Experimentally, ZrNi (Cmcm) has a Debye temperature of 270 K (CrB type). B33 ZrNi in Cmcm was studied in PET-OMAD-S (machine-learned potential), where its G_VRH equals 38.72 GPa, its Hill-averaged Young's modulus equals 105.8 GPa, its VRH Poisson's ratio equals 0.367, its longitudinal sound velocity v_l (polycrystalline) equals 4.883 km s⁻¹, its polycrystalline shear wave velocity equals 2.241 km s⁻¹ and its Debye temperature derived from elastic moduli equals 297.5 K.
Within DFT-HSE06, FrGe2F5 in I4/mmm is found to have a volume per atom of 18.5 Å3/atom.
Hf2BTe in R-3m was studied in DFT (LDA), where its volume per atom equals 18.0 Å3/atom.
Within DFT-PBEsol, ZrTaB4 in P6/mmm (2 + 2 superlattice) is found to have a bulk resistivity at room temperature of 9.1 μΩ-cm.
Within DFT-r2SCAN, V2NbSb in Ama2 (remark: doubtful) is found to have a bulk resistivity at room temperature of 126.3 μΩ-cm.
V3Cr in Fm-3m was studied in PET-OMAD-S (machine-learned potential), where its highest Γ-point phonon frequency of the simulation cell equals 302.7 cm-1 and its alloy formation energy referenced to the Im-3m phases of vanadium and chromium equals -49.48 meV per atom.
RbMgBiBr6 in P312 (in the CsMgBiBr6 lattice) was studied in r2SCAN0, where its calculated energy band gap equals 5.28 eV.
Within BEEF-vdW, FePb2 in P42/mnm (remark: not the ground state; doubtful) is found to have a volume per atom of 26.3 Å3/atom.
Within DFT-PBEsol, ZrVAl2 in P4/mmm (in the TiVAl2 lattice) is found to have an average DOS within approximately ±0.2 eV of the Fermi level of 0.609 states/eV per atom, a mean Fermi speed of 4.104 10⁵ m/s, a direction-averaged ω_p of 4.999 eV, a bare in-plane plasma frequency ω_p,ab of 4.834 eV, an intraband plasma energy for polarisation parallel to the c axis of 5.313 eV and a directionally averaged resistivity–mean free path product of 10.75 10⁻¹⁶ Ω m².
Within DFT-r2SCAN, In6As5N in P31m ((10-10) biaxial strain, ε = -1%) is found to have an energy relative to the unstrained structure of 1.846 meV per atom and an average in-plane stress (tensile positive) of -1.185 GPa.
Ta2RuRh in Fm-3m was studied in LDA (VWN), where its average DOS within approximately ±0.2 eV of the Fermi level equals 1.504 states/eV per atom and its mean Fermi speed equals 3.258 10⁵ m/s.
Au2MnGeS4 in I-4 was studied in DFT-HSE06, where its enthalpy of formation equals -0.38 eV atom⁻¹.
Within DFT (LDA), BaMgTeSe in Pm is found to have a volume per atom of 29.3 Å3/atom.
B20 CoSi in P213 (+3% uniaxial strain along [111]) was studied in vdW-DF2, where its minimum optical phonon frequency ω_min at the Γ point (imaginary modes negative) equals 132.6 cm-1.
Within DFT-HSE06, Nb2MoO8 in Cm is found to have a calculated energy band gap of 2.72 eV.
CsNa2CuO2 in I4/mmm was studied in DFT-PBEsol, where its elastic constant C33 equals 54.53 GPa, its elastic constant C44 equals 2.20 GPa and its VRH Poisson's ratio equals 0.398.
GeTaSi2C3Sn in Cm was studied in r2SCAN+SOC, where its volume per atom equals 15.2 Å3/atom.
Within r2SCAN+D3(BJ), LZC in R-3 (remark: without LO-TO splitting) is found to have a highest optical phonon frequency at Γ of 352 cm-1.
Within PET-MAD-S 1.6 (machine-learned potential), B2 PdAl in Pm-3m is found to have a volume per atom of 14.2 Å3/atom.
Within PET-OMat-S (machine-learned potential), ZrIn2Ga in I4/mmm is found to have an elastic constant C44 of 59.49 GPa, a VRH Poisson's ratio of 0.227, a longitudinal sound velocity v_l (polycrystalline) of 4.558 km s⁻¹, a polycrystalline shear wave velocity of 2.708 km s⁻¹ and a Debye temperature derived from elastic moduli of 323.9 K.
Ba2ZnAl in P4/mmm was studied in PET-OMat-S (machine-learned potential), where its compression modulus equals 22 GPa.
ScPdCuGe2 in I-4m2 was studied in rMS-RPBEl, where its volume per atom equals 16.5 Å3/atom.
LiPbNO in R3m was studied in DFT-PBEsol, where its compression modulus equals 69 GPa.
Sc4La3BiO12 in P1 (+2% biaxial strain in the (001) plane) was studied in DFT-PBEsol, where its minimum optical phonon frequency ω_min at the Γ point (imaginary modes negative) equals 52.79 cm-1, its ε_∞ (isotropic average) equals 5.293 and its direction-averaged n(0) equals 2.301.
Within rVV10, SnPt3Te8 in C2/m is found to have a minimum optical phonon frequency ω_min at the Γ point (imaginary modes negative) of 30.78 cm-1.
Pd9InSb2 in P-3m1 (strained +2.25% in shear between [0001] and [1-100]) was studied in DFT (LDA), where its average DOS within approximately ±0.4 eV of the Fermi level equals 0.369 states/eV per atom, its energy relative to the unstrained structure equals 1.358 meV per atom and its shear stress τ equals 1.229 GPa.
Within DFT-HSE06, Sr4ZrPb3O12 in P-1 ((010) biaxial strain, ε = +0.8%) is found to have a calculated energy band gap of 2.21 eV.
Within DFT-HSE06, Sc3TiN4 in Cmmm is found to have an enthalpy of formation of -2.03 eV atom⁻¹.
Within PET-OMAD-S (machine-learned potential), MgCd2ZnS4 in P-42m is found to have a minimum optical phonon frequency ω_min at the Γ point (imaginary modes negative) of 53.27 cm-1, an isotropic average of the lattice thermal conductivity tensor at 300 K of 10.48 W m-1 K-1, a κ_lat ⊥ c at 300 K of 10.96 W m-1 K-1, a c-axis lattice thermal conductivity at 300 K of 9.534 W m-1 K-1 and a mean phonon thermal conductivity κ_ph at 300 K, excluding phonon-isotope scattering of 10.95 W m-1 K-1.
Within DFT (LDA), Pb5S2Se2Te in R3m (uniaxial strain ∥ [0001]: -1%) is found to have a calculated energy band gap of 0.39 eV.
Experiment gives unstrained TeO3 (R-3c) a volume of 11.35 Å³/atom (diffraction). tellurium trioxide in R-3c ((10-10) biaxial strain, ε = -0.8%) was studied in PET-MAD-S 1.6 (machine-learned potential), where its volume per atom equals 11.4 Å3/atom.
Within PET-OMat-S (machine-learned potential), MgHfNiZn in F-43m (in the MgHfPtZn lattice) (remark: without LO-TO splitting) is found to have a highest optical phonon frequency at Γ of 242 cm-1.